Computed values

Calculations on CaWO$_4$ (calcium wolframate) (I4$_1$/a) with ωB97X yield a calculated smallest direct gap of 11.08 eV. With HSE06, we obtain for Sn$_3$Cd$_2$HgTe$_6$ (P3m1) a calculated smallest direct gap of 0.993 eV. Calculations on Sc$_2$S$_2$Te (P$\bar{3}$m1) with HSE06 yield a calculated smallest direct gap of 2.099 eV. Calculations on ZrSi$_2$N$_4$ (R3m) with rVV10 yield a calculated smallest direct gap of 2.222 eV. With HSEsol+SOC, we obtain for Cs$_2$GeP$_2$ (Ibam) a calculated smallest direct gap of 2.359 eV. With PBEsol, we obtain for ordered Cd$_{0.25}$Zn$_{0.75}$O (P$\bar{4}$m2) (uniaxially strained by -1% along [001]) a calculated smallest direct gap of 0.202 eV. Experimentally, Cd0.25Zn0.75O (alloy, P63mc) has a band gap of 2.46 eV (film, near-band-edge luminescence). With GW (G₀W₀@r²SCAN), we obtain for Ba$_2$BiNbO$_6$ (C2/m) (uniaxially strained by -0.8% along [001]) a calculated smallest direct gap of 3.048 eV. Experiment gives Ba2BiNbO6 (double perovskite, R-3) a smallest direct gap of 3.24 eV (film, UV-vis transmission and reflection). Calculations on ordered Mg$_{0.75}$Hg$_{0.25}$O (C2/m) with HSE06 yield a calculated smallest direct gap of 2.668 eV.